DFT results

crystal  space group  measured  method  atomic volume [Å³ per atom]
ScCo2  Fd-3m  volume = 13.63 Å³/atom (diffraction)  DFT-PBEsol  13.0
Hf4WC5  R-3m  -  DFT-PBEsol  11.7